{"compound": "indium arsenide (InAs)", "space_group": "Pa-3, #205", "method": "r²SCAN+rVV10", "Hill-averaged shear modulus GH [GPa]": 31.22, "E_VRH [GPa]": 79.65, "c11 [GPa]": 99.99, "c12 [GPa]": 38.79, "c44 [GPa]": 31.63, "Poisson's ratio (Voigt–Reuss–Hill average)": 0.276, "expt.": "InAs (F-43m): shear modulus = 29.5 GPa (isotropic average of measured elastic constants), Young's modulus = 74 GPa, Poisson's ratio = 0.282 (isotropic average of measured elastic constants)"}
{"compound": "SnSi2", "space_group": "Imma", "method": "GFN1-xTB (tight binding)", "Hill-averaged shear modulus GH [GPa]": 29.30, "E_VRH [GPa]": 78.24}
{"compound": "hexagonal indium nitride", "method": "PBEsol", "Hill-averaged shear modulus GH [GPa]": 53.92, "E_VRH [GPa]": 142.9, "c11 [GPa]": 214.8, "c12 [GPa]": 107.2, "c13 [GPa]": 88.90, "c33 [GPa]": 222.4, "expt.": "C12 = 104 GPa (wurtzite, 300 K); InN (P63mc): C11 = 225 GPa (film, grazing-incidence inelastic x-ray scattering), C13 = 108 GPa (film, grazing-incidence inelastic x-ray scattering), C33 = 265 GPa (film, grazing-incidence inelastic x-ray scattering)"}
{"compound": "Hg2SSe", "space_group": "R-3m", "method": "PET-OMat-S (machine-learned potential)", "Hill-averaged shear modulus GH [GPa]": 20.72, "E_VRH [GPa]": 55.68, "c11 [GPa]": 86.29, "c12 [GPa]": 46.80, "c13 [GPa]": 45.11, "c33 [GPa]": 86.93}
{"compound": "BaAu2Se2", "space_group": "I4/mmm, #139", "method": "PET-OMAD-S (machine-learned potential)", "Hill-averaged shear modulus GH [GPa]": 18.80, "E_VRH [GPa]": 51.50, "c11 [GPa]": 102.8, "c12 [GPa]": 40.64, "c13 [GPa]": 53.13, "c33 [GPa]": 92.24}
{"compound": "NiGa2Te4", "space_group": "P-42m", "method": "PET-OMat-S (machine-learned potential)", "Hill-averaged shear modulus GH [GPa]": 11.51, "E_VRH [GPa]": 30.68, "c11 [GPa]": 40.90, "c12 [GPa]": 25.60, "c13 [GPa]": 25.84, "c33 [GPa]": 39.30}
{"compound": "magnesium tin nitride (MgSnN2)", "space_group": "P3m1, #156", "method": "PBE", "remark": "doubtful", "Hill-averaged shear modulus GH [GPa]": 56.63, "E_VRH [GPa]": 145.7, "c11 [GPa]": 204.0, "c12 [GPa]": 86.83, "c13 [GPa]": 63.05, "c33 [GPa]": 194.2}
{"compound": "ScAu2FeO4", "space_group": "P-3m1", "method": "MACE-MPA-0 (machine-learned potential)", "remark": "not the ground state", "Hill-averaged shear modulus GH [GPa]": 41.49, "E_VRH [GPa]": 112.5, "c11 [GPa]": 174.7, "c12 [GPa]": 77.26, "c13 [GPa]": 96.47, "c33 [GPa]": 344.9}